Compound  Symmetry  Case  Functional  Remark  Result  expt.
ordered GaSe<sub>0.5</sub>S<sub>0.5</sub>  -  freestanding sheet  DFT (PBE)  doubtful  ionization potential (IP) 5.39 eV  -
hafnium digermanide  #63  (001) surface, 9.4-Å-thick slab  MACE-MPA-0 (machine-learned potential)  -  surface energy γ 1.37 J m⁻²  -
wurtzite AlN  P63mc  neutral N interstitial, 48-atom cell  DFT (PBEsol)  -  net magnetic moment of the simulation cell (spin only) 1 Bohr magnetons; largest single-site spin moment (m<sub>max</sub>) 0.367 Bohr magnetons  -
ScInAlGaO<sub>6</sub>  #146  -  DFT (PBEsol)  -  a-axis lattice constant 5.127 Å; c-axis lattice parameter 13.95 Å  -
α-gallium fluoride  -  mercury on the gallium site, 1/8 substitution  DFT (PBEsol)  -  net magnetic moment of the simulation cell (spin only) 0.999 Bohr magnetons; largest single-site spin moment (m<sub>max</sub>) 0.304 Bohr magnetons  -
cadmium chloride  #166  -  vdW-DF-cx  -  formation energy -1.33 eV/atom  formation enthalpy = -92.149 kcal/mol (298 K)
rhombohedral LAO  #167  (11-20) surface, 10.7-Å-thick slab  PBE0@PBE  -  computed band gap 6.24 eV  bulk LaAlO3 (R-3c): band gap = 5.6 eV (single crystal, optical measurement)
ordered AlP<sub>0.5</sub>As<sub>0.5</sub>  #6  carbon on the phosphorus site (site 2 of 3), 16.7% C substitution  DFT (r2SCAN)  -  computed largest spacing between adjacent energy levels near the Fermi level 1.264 eV; computed electronic gap between occupied and empty levels 0.000 eV  -
Nb<sub>2</sub>Ru<sub>3</sub>Co<sub>3</sub>  #115  gold on the ruthenium site (next to 4 Co, 4 Nb and 4 Ru), 16.7% Au substitution  WC  -  density of states within about 0.4 eV of the Fermi energy 0.989 states/eV per atom  -
tetragonal Fe2As  P4/nmm  -  PET-OMat-S (machine-learned potential)  -  cell volume per atom 13.4 Å^3/atom  volume = 13.10 Å³/atom (diffraction)
pyrite-type palladium diselenide  -  bromine on the selenium site, 1/16 substitution  DFT-LDA  doubtful: it includes the strain energy of another functional's geometry  substitution energy -0.27 eV  -
radium  #229  (110) surface, 17.9-Å-thick slab  DFT (r2SCAN)  -  surface energy γ 0.27 J m⁻²  -
TiSiC2  P3m1  B substituting for C (next to 3 Si and 1 Ti), 6.25% B  DFT (PBE)  -  net magnetic moment of the simulation cell (spin only) 1 Bohr magnetons; largest single-site spin moment (m<sub>max</sub>) 0.240 Bohr magnetons  -
Ti7NbN8  C2/m  -  DFT (r2SCAN)  -  density of states within about 0.4 eV of the Fermi energy 0.391 states/eV per atom  -
Ga<sub>2</sub>NAs  #12  (110) surface, 6.8-Å-thick slab  DFT (PBEsol)  -  surface energy γ 0.98 J m⁻²  -
TiW<sub>2</sub>CN<sub>2</sub>  #187  bismuth on the tungsten site, 1/8 substitution  PET-OMat-S (machine-learned potential)  -  substitution energy 7.61 eV  -
alpha-NaFeO2-type potassium bismuth sulfide  -  (11-20) surface, 10.2-Å-thick slab  DFT (r2SCAN)  -  ionization potential (IP) 4.46 eV  -
ZnNi<sub>3</sub>O<sub>4</sub>  #166  neutral vacancy on the zinc sublattice, 32-atom host supercell  DFT (PBEsol)  doubtful: the moment doesn't fit the electron count, so bands are partly filled on this k-mesh  net magnetic moment of the simulation cell (spin only) 1.455 Bohr magnetons; largest single-site spin moment (m<sub>max</sub>) 1.338 Bohr magnetons  -
gamma-CuTi-type ZrAg  -  -  DFT (PBEsol)  -  cell volume per atom 19.4 Å^3/atom  volume = 19.85 Å³/atom (diffraction)
HfNiSi2  Pmn21  (100) surface, 7.7 Å film  DFT (PBEsol)  -  WF 4.19 eV  -
CuMgO3  R-3  -  HSE06+D3(BJ)-ATM  doubtful  computed electronic gap between occupied and empty levels 0.344 eV  -
Pb3SSeTe  P3m1  -  DFT (PBE)  doubtful: it includes the strain energy of another functional's geometry  formation energy -0.48 eV/atom  -
In2Al3As5  Imm2  -  DFT-LDA  -  harmonic mean of the directional hole effective masses 0.134 m_0  -
Ta<sub>2</sub>Nb<sub>4</sub>C<sub>3</sub>  #12  neutral vacancy on the niobium sublattice (site 2 of 2), 27-atom host supercell  DFT (r2SCAN)  -  density of states within about 0.4 eV of the Fermi energy 0.453 states/eV per atom  -